Calculated properties

At the r2SCAN with spin–orbit coupling level, holes in CaSnN2 (R-3m) shows a Seebeck coefficient at 300 K (doping 1e+18 per cm³) of 680 μV/K, a Seebeck coefficient at 300 K (doping 1e+19 per cm³) of 483 μV/K, a Seebeck coefficient at 300 K (doping 1e+20 per cm³) of 292 μV/K and a Seebeck coefficient at 300 K (doping 1e+21 per cm³) of 128 μV/K.

According to r2SCAN+U, Li$_2$CrF$_6$ (P2$_1$/c, No. 14) has a mean phonon frequency (Li) of 332 cm-1, a mean phonon frequency (Cr) of 381 cm-1 and a mean phonon frequency (F) of 317 cm-1.

At the r2SCAN with spin–orbit coupling level, holes in AgIn3Se5 (P1) (remark: The undoped crystal's own electrons and holes change the coefficient by 10 μV/K or more up to 10¹⁸ per cm³ at 900 K, and the second set's often at heavier doping and lower temperature too. Those values hang on the gap, and on giving electrons and holes the same relaxation time. r2SCAN usually makes a gap too narrow. HSE06 gives these bands a gap of 1.28 eV) shows a highest power factor over relaxation time (300 K) of 9.0 ×10¹⁰ W/(m K² s), a highest power factor over relaxation time (600 K) of 24 ×10¹⁰ W/(m K² s) and a highest power factor over relaxation time (900 K) of 34 ×10¹⁰ W/(m K² s).

Measurements on Y2CoMnO6 (P21/c) find a highest zone-centre phonon of 634 cm⁻¹ (polycrystal, 10 K, Raman). At the r2SCAN+U level, double perovskite Y$_2$CoMnO$_6$ (remark: without LO-TO splitting) shows a highest zone-center phonon of 626 cm⁻¹.

According to r2SCAN+rVV10, SrBiCuSe3 (P21/m) has an isochoric specific heat at 298 K of 0.244 J/(g K).

According to r2SCAN+rVV10, AgCrP$_2$Se$_6$ (C2, No. 5) (at 300 K) has a lattice thermal conductivity of 0.89 W/(m K), an isotopically pure lattice thermal conductivity of 0.90 W/(m K), a lattice thermal conductivity in 100 nm grains of 0.62 W/(m K), a lattice thermal diffusivity of 0.55 mm²/s, an isochoric heat capacity of 1.62 MJ/(m³ K) and a heat capacity weighted anharmonic linewidth percent of frequency of 5.9.

At the r²SCAN level, Sr$_2$Sb$_2$O$_7$ weberite shows a strongest Raman line of 649 cm-1, a strongest Raman line percent of area of 52, a strongest Raman line efficiency of 210 ×10⁻⁹ per cm per sr, a total Raman efficiency of 390 ×10⁻⁹ per cm per sr and a mean electronic permittivity of 3.70.

According to r²SCAN, BiCdO3 (R3) (at 300 K) has a lattice thermal conductivity (a) of 3.2 W/(m K), a lattice thermal conductivity (b) of 3.2 W/(m K) and a lattice thermal conductivity (c) of 2.4 W/(m K).